Computed values

CaZnSbH (space group R3m, rhombohedral), S$_{Sb}$, on 1 of 8 sublattice sites; HSE06 hybrid DFT; calculated widest gap near the Fermi level: 0.655 eV; calculated gap between filled and empty levels: 0.000 eV
MnFe3 (space group P4/mmm); r2SCAN meta-GGA (remark: doubtful: it includes the strain energy of another functional's geometry); formation energy: 0.16 eV/atom
antiferrodistortive strontium titanate, Y$_{Sr}$, on 1 of 8 sublattice sites; DFT (PBEsol); calculated widest gap near the Fermi level: 2.275 eV; calculated gap between filled and empty levels: 0.000 eV; vs measured: undoped SrTiO3 (perovskite, I4/mcm): band gap 3.22 eV (single crystal, 8 K, photoluminescence)
hexagonal lanthanum bromide, I$_{Br}$, on 1 of 18 sublattice sites; HSE06 hybrid DFT (remark: doubtful: it includes the strain energy of another functional's geometry); substitution energy: 0.71 eV
Sr$_{2}$MgIr$_{4}$Sb$_{3}$ (space group P-4m2, tetragonal), neutral Mg$_{i}$, calculated in a cell of 30 atoms; r2SCAN meta-GGA; density of states within about 0.4 eV of the Fermi level: 0.444 states/eV per atom
Ba$_{2}$MgAs$_{2}$ (space group Cmc2$_{1}$, orthorhombic); HSE06 hybrid DFT; lattice constant a: 4.591 Å; lattice constant b: 17.37 Å; lattice constant c: 8.191 Å; density: 4.564 g/cm³; mean distance to the nearest neighbour: 2.933 Å; shortest distance between two atoms: 2.706 Å
GdCd3 (space group P63/mmc), (10-10) surface, 11.4 Å film; HSE06 hybrid DFT; spin polarisation near the Fermi level: 4.84 %; largest spin moment on one atom: 7.357 μB
SrMg$_{5}$Pd$_{2}$ (010) (space group Immm, orthorhombic), 12.2 Å thick film; WC; calculated band gap: 0.00 eV
CrAl (space group P4/nmm), neutral Al vacancy, 32-atom cell, Al-rich; DFT-LDA (remark: doubtful: it includes the strain energy of another functional's geometry); formation energy: 2.66 eV
MgSc$_{2}$Pt$_{2}$ (100) (space group P4/mbm, tetragonal), 3.7 Å thick film; TM; work function: 3.50 eV
barium disilicide (space group P6/mmm, hexagonal), neutral Ba$_{i}$, supercell of 36 atoms, under barium-rich conditions; PET-OMat-S (machine-learned potential); formation energy: 3.61 eV
MoCo$_{6}$Al (space group P-6m2, hexagonal), neutral Mo$_{Co}$ (site 2 of 2), calculated in a cell of 24 atoms; HSE06 hybrid DFT; density of states within about 0.4 eV of the Fermi level: 0.358 states/eV per atom; spin polarisation near the Fermi level: 4.18 %; net spin moment of the cell: 24.51 μB; largest spin moment on one atom: 1.815 μB
CrPd$_{6}$In (space group P4/mmm, tetragonal), neutral Pd$_{In}$, calculated in a cell of 32 atoms; r2SCAN meta-GGA; density of states within about 0.4 eV of the Fermi level: 1.002 states/eV per atom; net spin moment of the cell: 0.003 μB; largest spin moment on one atom: 3.521 μB
GaAl$_{3}$PAs$_{3}$ (space group P3m1, trigonal), neutral V$_{As}$ (next to 3 Al and 1 Ga), supercell size: 32 atoms, reference: pure elements; HSE06 hybrid DFT (remark: doubtful: it includes the strain energy of another functional's geometry); formation energy: 4.25 eV
Ca$_{3}$Au$_{4}$Zn$_{2}$In$_{2}$ (space group P-3m1, trigonal), neutral In$_{Zn}$, calculated in a cell of 33 atoms; HSE06 hybrid DFT; density of states within about 0.4 eV of the Fermi level: 0.399 states/eV per atom
Pt$_{2}$CuIn$_{4}$ (10-11) (space group R-3m, rhombohedral), 7.4 Å thick film; r2SCAN+SOC; work function: 4.17 eV
Zn6S5Se (space group C222), Ag substituting for Zn (next to 4 S), 1 in 12; r2SCAN+D3(BJ) (remark: doubtful); net spin moment of the cell: 0.403 μB; largest spin moment on one atom: 0.077 μB
In$_{2}$Ga$_{2}$N$_{3}$As (11-20) (space group P3m1, trigonal), 3.5 Å thick film; DFT (PBEsol); surface energy: 0.65 J/m2
B-V2O5 (space group C2/c), C substituting for O (site 1 of 3), 10% C; SCAN; net spin moment of the cell: 2 μB; largest spin moment on one atom: 0.670 μB
K$_{2}$NaRhH$_{6}$ (space group P-3m1, trigonal), neutral V$_{K}$, supercell size: 30 atoms, reference: pure elements; HSE06 hybrid DFT (remark: doubtful: it includes the strain energy of another functional's geometry); formation energy: 3.90 eV
cubic Laves phase HfCr$_{2}$; AM05; density of states within about 0.4 eV of the Fermi level: 0.741 states/eV per atom
TiTaNbIr (110) (space group F-43m, cubic), 6.7 Å thick film; HSE06 hybrid DFT (remark: doubtful: it includes the strain energy of another functional's geometry); surface energy: 2.65 J/m2
Ba2ScTiO6 (space group Fm-3m), neutral O vacancy, 30-atom cell; r2SCAN meta-GGA; mean outward shift of the defect site's first shell of neighbours: 0.172 Å; largest shift of a host atom: 0.223 Å
CaAsSe$_{3}$ (space group P1, triclinic), I$_{Se}$ (site 4 of 6), on 1 of 18 sublattice sites; r2SCAN meta-GGA; lattice constant a: 5.968 Å; lattice constant b: 6.055 Å; lattice constant c: 8.261 Å; change in volume per atom: 1.707 %